Calculated properties

Calculations on WC-type NV with DFT-r2SCAN (remark: doubtful) yield a resistivity from phonons at 300 K (in the basal plane) of 19.22 μΩ cm, a resistivity from phonons at 300 K (along c) of 21.34 μΩ cm, an electron-phonon coupling constant λ of 0.055 and an electrons' mean free path at 300 K of 38.51 nm. When NV (Fm-3m) is measured, the electron–phonon coupling constant is 0.54 (by McMillan's formula, Coulomb parameter 0.11). When NV (cubic (A1), Fm-3m) is measured, the resistivity is 86 μΩ cm. When NV (fcc, Fm-3m) is measured, the resistivity is 85 μΩ cm. Calculations on rock-salt SeY (Fm-3m, #225) (+1% biaxial strain in the (001) plane) with DFT-PBEsol yield a volume of 23 Å³ per atom. Experiment gives unstrained SeY (Fm-3m) a volume of 23.19 Å³/atom (diffraction).